According to GFN1-xTB (tight binding), gray tin (elemental tin) (+1.6% (110) biaxial strain) has an average volume per atom of 35.0 Å³/atom. As measured, unstrained Sn (Fd-3m) has a volume of 34.19 Å³/atom (diffraction).
According to revPBE, TiNbC (P3m1) has an average volume per atom of 13.7 Å³/atom.
According to PBEsol+D3(BJ), MgO (magnesium monoxide) (No. 225) has an average volume per atom of 9.3 Å³/atom. When it is measured, the volume is 9.33 Å³/atom (diffraction).
According to DFT (LDA), SrMg3O4 (strontium magnesium oxide) (No. 221) has an average volume per atom of 11.5 Å³/atom.
At the DFT (LDA) level, HfZr3N4 (P-6m2) shows an average volume per atom of 11.5 Å³/atom.
According to DFT (PBEsol), CdCN2 (cadmium carbodiimide) (No. 166) (at 20 gigapascals) has an average volume per atom of 11.2 Å³/atom. Experiment gives CdCN2 (R-3m) at ambient pressure a volume of 13.10 Å³/atom (diffraction).
At the PBE+D3(BJ) level, wurtzite aluminium nitride (+2% (0001) biaxial strain) shows an average volume per atom of 10.7 Å³/atom. Experiment gives unstrained AlN (P63mc) a volume of 10.43 Å³/atom (diffraction).
According to DFT (PBEsol), CsCl-type ruthenium monosilicide ([110] axis strained uniaxially by +1.5%) has an average volume per atom of 12.4 Å³/atom.
At the PET-OMAD-S (machine-learned potential) level, La4PTe3 (No. 221) shows an average volume per atom of 31.2 Å³/atom.
At the DFT (PBEsol) level, In2NSb (No. 115) shows an average volume per atom of 23.7 Å³/atom.
At the PET-MAD-S 1.6 (machine-learned potential) level, zinc-blende gallium(III) antimonide (No. 216) ([001] axis strained uniaxially by -1%) shows an average volume per atom of 28.8 Å³/atom.
According to DFT (PBEsol), BeZnS2 (beryllium zinc sulfide) (No. 115) has an average volume per atom of 16.6 Å³/atom.
According to DFT (PBE), rock-salt hafnium(III) nitride (No. 225) has an average volume per atom of 11.6 Å³/atom. Experiment gives it a volume of 11.53 Å³/atom (diffraction).
According to revPBE, KYS2 (potassium yttrium sulfide) (No. 166) has an average volume per atom of 27.0 Å³/atom. When it is measured, the volume is 25.54 Å³/atom (293 K, diffraction).
At the DFT (LDA) level, YZn (R-3m) shows an average volume per atom of 21.0 Å³/atom. As measured, YZn (Pm-3m) has a volume of 22.90 Å³/atom (diffraction).
At the DFT (PBEsol) level, D022 titanium trialuminide (+0.75% (001) biaxial strain) shows an average volume per atom of 15.8 Å³/atom.
At the DFT (LDA) level, hcp titanium shows an average volume per atom of 16.1 Å³/atom. In the lab, it shows a volume of 17.66 Å³/atom (diffraction).
At the DFT (r2SCAN) level, B2 HfRu (Pm-3m) shows an average volume per atom of 16.8 Å³/atom. Measurements on HfRu (Pm-3m) find a volume of 16.77 Å³/atom (diffraction).
According to DFT (PBEsol), YGaN2 (yttrium gallium nitride) (No. 115) has an average volume per atom of 14.5 Å³/atom.
At the DFT (LDA) level, RbNa3Br4 (rubidium sodium bromide) (No. 221) shows an average volume per atom of 28.6 Å³/atom.
According to AM05, the Ta-Ru-Al compound TaRu2Al (No. 123) has an average volume per atom of 14.3 Å³/atom.
At the DFT (r2SCAN) level, MoVC (molybdenum vanadium carbide) (No. 156) shows an average volume per atom of 11.6 Å³/atom.
At the CHGNet 0.3.0 (machine-learned potential) level, Sr2PdO3 (strontium palladium oxide) (No. 71) shows an average volume per atom of 15.6 Å³/atom. When it is measured, the volume is 15.05 Å³/atom (diffraction).
According to DFT (PBEsol), the Ni-Cu-Hg compound NiCu2Hg (No. 123) has an average volume per atom of 13.2 Å³/atom.